| Formula | Symmetry | Case | Theory | Remark | Result | observed |
|---|---|---|---|---|---|---|
| vacancy-ordered double perovskite rubidium hexachlorostannate(IV) | - | - | BLYP | - | Hill shear modulus 4.07 GPa; E_VRH 10.54 GPa; single-crystal elastic constant C11 12.87 GPa; single-crystal elastic constant C12 6.36 GPa; single-crystal elastic constant C44 4.73 GPa | - |
| InTaO4 | Cmc21 | - | PBEsol | doubtful | harmonic mean of the directional hole effective masses 1.426 mₑ | - |
| Al2Se3 | Pna21 | at 1.5 GPa | PET-MAD-S 1.6 (machine-learned potential) | - | mean atomic volume 21.3 Å^3/atom | Al2Se3 (Cc) at ambient pressure: volume 24.63 Å³/atom (diffraction) |
| FeMn2Si | F-43m | - | SevenNet-l3i5 (machine-learned potential) | - | polycrystalline longitudinal sound velocity 6.596 km s⁻¹; shear sound speed (polycrystalline) 3.045 km s⁻¹; elastic Debye temperature θD 457.5 K | - |
| Al6Cr6Mn | Immm | - | PBEsol | - | density of states within about 0.4 eV of the Fermi energy 0.840 states/eV per atom; maximum site-projected spin moment 3.285 μB | - |
| Pt2CoW | P4/mmm | - | PBEsol | not the ground state | orbital magnetic moment of the most magnetic element 0.034 μB | - |
| MnMg3O4 | Cmmm | - | rigid-ion Morse (force field) | - | mean atomic volume 9.9 Å^3/atom | - |
| Cu2ZnTiS2Se2 | P1 | - | HLE16 | doubtful | harmonic mean of the directional hole effective masses 1.116 mₑ | - |
| Ni8N | Fm-3m | no spin | PBEsol | - | density of states within about 0.2 eV of the Fermi energy 1.578 states/eV per atom; ΔE relative to the ferromagnetic (FM) start 6.02 meV per Ni atom | - |
| CrPt7 | I4/mmm | -3% uniaxial strain along [001] | r2SCAN | doubtful | strain-induced change in total energy 7.713 meV atom⁻¹ | - |
| IrFe3 | P63/mmc | -1.5% biaxial strain in the (0001) plane | r2SCAN | doubtful | strain-induced change in total energy 11.95 meV atom⁻¹ | - |
| GaIn4B2N7 | Imm2 | - | MACE-MPA-0 (machine-learned potential) | - | lowest optical-branch frequency at the BZ center (negative for an imaginary mode) -368.2 cm-1 | - |
| MoW3O12 | I4mm | +1.2% uniaxial strain along [100] | PBEsol | doubtful | k at 589 nm 0.506 | - |
| NbTaV2O8 | Cmm2 | no spin | r2SCAN | - | density of states within about 0.4 eV of the Fermi energy 0.559 states/eV per atom; energy relative to the solution obtained from ferromagnetic initial spins 861.4 meV per V atom | - |
| C16H4Cl4N4 | P-1 | - | GW (G0W0@HSE06) | - | theoretical E_gap 3.37 eV | - |
| Al2WTi2 | C2/m | at 15 GPa | PBEsol | - | density of states within about 0.2 eV of the Fermi energy 0.643 states/eV per atom | - |
| Ti2HfSi3 | C2/c | - | r2SCAN | - | density of states within about 0.4 eV of the Fermi energy 0.393 states/eV per atom; energy difference ΔE with respect to the C2 ordered configuration 0.616 meV atom⁻¹ | - |
| Ba3GeO | Pnma | - | GW (G0W0@r2SCAN) | - | theoretical minimum direct band gap 0.688 eV | optical gap 0.58 eV (at an unstated temperature, by diffuse reflectance, on a polycrystal) |
| Ni4Ru5Nb3 | Pmmm | -2% biaxial strain in the (100) plane | MS-B86bl | - | density of states within about 0.4 eV of the Fermi energy 0.752 states/eV per atom | - |
| SnSi4C5 | P3m1 | - | PBEsol | - | ΔEf 0.05 eV atom⁻¹ | - |
| Zn5NiTi | P4/mmm | +2.4% biaxial strain in the (001) plane | MS1 | - | density of states within about 0.2 eV of the Fermi energy 0.373 states/eV per atom | - |
| Hg3BeS2Te2 | R3m | - | PBEsol | without LO-TO splitting | ω_max(Γ) 577 cm-1 | - |
| BiNbO4 | Cmc21 | - | HSE06 | - | theoretical E_gap 3.60 eV | BiNbO4 (phase not stated): band gap 3.5 eV |
| SnSi3Se8 | C2 | - | PBEsol | - | ΔEf -0.37 eV atom⁻¹ | - |